DFT results

formula	symmetry	case	theory	remark	result	experiment
InGaAs2	P3m1	(11-20) surface, 6.2 Å film	HSE06	-	calculated smallest direct gap 1.944 eV	Ga0.5In0.5As (alloy, F-43m): band gap = 0.72 eV (polycrystal, 300 K, direct, n = 5e16 to 2.5e18 cm-3, photoconductivity)
bismuth arsenide	R3m	(11$\bar{2}$0) slab, 4.2 Å thick	PBEsol	-	work function 4.23 eV	-
tungsten molybdenum selenide (WMoSe$_{4}$)	C2/m	nanosheet, 2L	PBEsol	-	calculated band gap E$_{g}$ 1.17 eV	Mo0.5W0.5Se2 (monolayer, P63/mmc): optical gap = 1.63 eV (monolayer, 12 K, photoluminescence)
Pt2PbO4	P-1	Ag substituting for Pt (site 3 of 4), 1 in 8	PBEsol	-	density of states within about 0.4 eV of the Fermi energy 0.340 states/eV per atom	-
PtPdGeSi	Pmc2$_{1}$	-	MACE-MPA-0 (machine-learned potential)	without LO-TO splitting	highest optical phonon frequency at Γ 331 cm⁻¹	-
FePdNi intermetallic	Imm2	-	BLYP	-	density of states within about 0.2 eV of the Fermi energy 0.691 states/eV per atom; average v$_{F}$ 3.918 10⁵ m/s; degree of spin polarisation around E$_{F}$ -60.12 %; max. atomic spin moment m$_{s}$ 2.913 Bohr magnetons	-
La2O2Se	P-3m1	-	SevenNet-0+D3(BJ) (machine-learned potential)	-	E$_{f}$ -3.21 eV atom⁻¹	-
TaNbN2	P-6m2	(11-20) surface, 4.4 Å film	PBEsol	-	average nearest-neighbor distance ⟨d$_{NN}$⟩ 2.024 angstrom; z$_{max}$ − z$_{min}$ of the slab's atomic positions 2.904 angstrom; shortest interatomic distance d$_{min}$ 1.986 angstrom	-
potassium tetrachloropalladate(II)	P4/mmm	$\mathrm{Ba_{K}}$, +0.75% biaxial strain in the (001) plane, 1/8 doping	PBEsol	doubtful: the moment doesn't fit the electron count, so bands are partly filled on this k-mesh	calculated largest energy gap near the Fermi level 1.727 eV; calculated energy gap between occupied and unoccupied states 0.000 eV	undoped K2PdCl4 (P4/mmm): optical gap = 1.83 eV (single crystal, 8 K, optical absorption)
rocksalt hafnium nitride	Fm$\bar{3}$m	(001) slab, 6.8 Å thick	revPBE	-	work function 1.85 eV	HfN (Fm-3m): work function = 3.7 eV
NiZnSn$_{2}$ intermetallic	P$\bar{3}$m1	(10$\bar{1}$0) slab, 7.2 Å thick	PBEsol	-	average nearest-neighbor distance ⟨d$_{NN}$⟩ 2.523 angstrom; z$_{max}$ − z$_{min}$ of the slab's atomic positions 5.650 angstrom; shortest interatomic distance d$_{min}$ 2.494 angstrom	-
K$_{5}$Cl$_{3}$Br$_{2}$	Immm	(100) slab, 6.7 Å thick	PBE	-	conduction band minimum below the vacuum level 0.97 eV	-
In$_{5}$GaBAlP$_{8}$	Pm	-	r2SCAN	doubtful: it includes the strain energy of another functional's geometry	E$_{f}$ -0.31 eV atom⁻¹	-
CoCuAl2	Cmme	(110) surface, 6.4 Å film	PBE	-	work function 4.69 eV	-
Li$_{2}$AgAl intermetallic	F$\bar{4}$3m	-	WC	-	density of states within about 0.4 eV of the Fermi energy 0.329 states/eV per atom	-
niobium palladium silicide (NbPdSi)	Pnma	(001) slab, 15.0 Å thick	PBE	-	surface formation energy 2.20 J/m2	-